rhombohedral PtFe [R-3m], -3% biaxial strain in (0001), no Poisson relaxation; DFT-PBEsol (remark: not the ground state); net magnetic moment μ: 0.00 μB per atom; vs experiment: unstrained PtFe (P4/mmm): net moment 1.7 μB/atom
orthorhombic W2CrO9 [Cmmm], in the unit cell of W2MoO9; DFT-PBE; net magnetic moment μ: 0.00 μB per atom
orthorhombic CoCu [Pmm2], +1.5% (001) biaxial strain; DFT-PBEsol; unit-cell edge length a: 2.510 Å; unit cell dimension b: 3.605 Å; cell parameter along the c axis: 7.386 Å; crystallographic density Dx: 9.130 g/cm3; mean distance to the closest neighbouring atom: 2.427 Å; shortest center-to-vertex distance in the Cu coordination polyhedron: 2.410 Å
orthorhombic WGeSi [Cmmm], +2.4% biaxial strain in (001), no Poisson relaxation; DFT-PBE; mean distance to the closest neighbouring atom: 2.673 Å; shortest center-to-vertex distance in the Si coordination polyhedron: 2.638 Å; distance from silicon to the furthest atom in its first coordination sphere: 2.816 Å